Calculated properties

| Compound | Symmetry | Case | Method | Remark | Volume [Å³/atom] | measured |
|---|---|---|---|---|---|---|
| BaMn2NP | Cmcm | - | MACE-MPA-0 (machine-learned potential) | not the ground state | 15.9 | - |
| silver aluminum sulfide | Pna21 | -1.5% uniaxial strain along [001] | r2SCAN meta-GGA | - | 21.2 | unstrained AgAlS2 (P3m1): volume 18.14 Å³/atom (diffraction) |